DFT results

Mn(BF4)2 (C2/m) / r2SCAN+U+rVV10 / Curie Weiss temperature: -1.2 K
BaCaInGa (#216) / r2SCAN / interband ε2 (0.5 eV): 85 / interband ε2 (0.75 eV): 28 / interband ε2 (1 eV): 20 / interband ε2 (1.25 eV): 17 / interband ε2 (1.5 eV): 19 / interband ε2 (2 eV): 12
Ta3CSb (Cmcm) / r2SCAN / reflectance (450 nm): 49 % / reflectance (550 nm): 50 % / reflectance (633 nm): 51 % / reflectance (650 nm): 51 %
C5H8S2 (P21/c) / r2SCAN+rVV10 / distance to the next valence band: 0.00 eV
ZrPd4As2 (#136) / r2SCAN / permittivity at 633 nm (ε1): -3.4 / permittivity at 633 nm (ε2): 17
AgSbP2S6 (P-1) / r2SCAN+rVV10 / hole mass (at 3° from [1−10]): 1.0 m_e / hole mass (at 11° from [110]): 3.4 m_e / hole mass (at 7° from c): 7.3 m_e
NiFe2(PO4)2 (#14) / r2SCAN+U / shear modulus: 47.0 GPa / Young's modulus: 122 GPa / Poisson ratio: 0.30 / density: 4.04 g/cm³ / hydrostatic bulk modulus: 96.9 GPa / universal anisotropy index: 0.65
Fe5B2 (#65) / r2SCAN / permittivity at 633 nm (ε1): 1.7 / permittivity at 633 nm (ε2): 25
Sr2FeCuSn4 (#38) / r2SCAN / mean Bader charge (Sr): 1.39 e / mean Bader charge (Fe): -0.10 e / mean Bader charge (Cu): -0.40 e / mean Bader charge (Sn): -0.57 e
Ag2Al3 (P-1) / r2SCAN / interband ε2 (3 eV): 12 / interband ε2 (5 eV): 2.8
Pd2PtAu6 (#12) / r2SCAN / colour CIELAB (L*): 82 / colour CIELAB (a*): 1 / colour CIELAB (b*): 6 / colour CIELAB (C*): 6
RbPaOS2 (#11) / r2SCAN+rVV10 / electron mass (along b): 17 m_e / electron mass (at 3° from c): 19 m_e
ScAgGa6 (#65) / r2SCAN / mean Bader basin volume (Sc): 11.6 Å³ / mean Bader basin volume (Ag): 19.6 Å³ / mean Bader basin volume (Ga): 18.5 Å³
Ba2Y3S6 (#12) / r2SCAN+rVV10 / volume: 27.4 Å³ per atom
Mg2RhCu2 (#166) / r2SCAN / mean Bader basin volume (Mg): 5.5 Å³ / mean Bader basin volume (Rh): 25.5 Å³ / mean Bader basin volume (Cu): 17.4 Å³
Co2NiSb6 (#162) / r2SCAN / mean Bader charge (Co): -0.34 e / mean Bader charge (Ni): -0.25 e / mean Bader charge (Sb): 0.16 e
Sr3Co2O7 (I4/mmm) / r2SCAN+U / interband ε2 (3 eV): 3.1 / interband ε2 (5 eV): 1.2
BaIrAl3 (#74) / r2SCAN / plasma frequency: 1.69 eV / rms Fermi velocity: 3.30 ×10⁵ m/s / resistivity times mean free path: 61.5 ×10⁻¹⁶ Ω m² / lowest plasma frequency: 1.63 eV / highest plasma frequency: 1.78 eV / resistivity times mean free path along best axis: 58.6 ×10⁻¹⁶ Ω m²
Cs3Zn(NO3)I4 (#62) / r2SCAN + spin-orbit coupling / valence spin splitting: 0.00 meV / valence spin splitting coefficient α: 0.00 eV Å / conduction spin splitting: 0.00 meV / conduction spin splitting coefficient α: 0.00 eV Å
Tl2Mn2SnSe6 (#12) / r2SCAN+rVV10 / site moments (Mn): 3.95 μB / site moments (Sn): 0.05 μB
CuNb2O6 (#5) / r2SCAN / volume: 11.1 Å³ per atom [measured: CuNb2O6 (Pbcn): volume 11.26 Å³/atom (diffraction)]
Cs2ReI4Cl2 (C2/m) / r2SCAN+rVV10 / electrons per atom (filled shells, Cs 5p): 6.0 / band centre from the valence band top (filled shells, Cs 5p): -7.37 eV / electrons per atom (filled shells, Re 5d): 5.3 / band centre from the valence band top (filled shells, Re 5d): -2.73 eV / electrons per atom (filled shells, I 5p): 5.4 / band centre from the valence band top (filled shells, I 5p): -1.64 eV
ScZnGa (P63/mmc) / r2SCAN / elastic constant (C11): 205 GPa / elastic constant (C12): 49.4 GPa / elastic constant (C13): 53.0 GPa / elastic constant (C33): 119 GPa / elastic constant (C44): 72.6 GPa
Y2MgRu3 (P63/mmc) / r2SCAN / electrons per atom (filled shells, Y 4d): 2.1 / band centre from the Fermi level (filled shells, Y 4d): -2.04 eV / electrons per atom (filled shells, Ru 4d): 7.4 / band centre from the Fermi level (filled shells, Ru 4d): -2.21 eV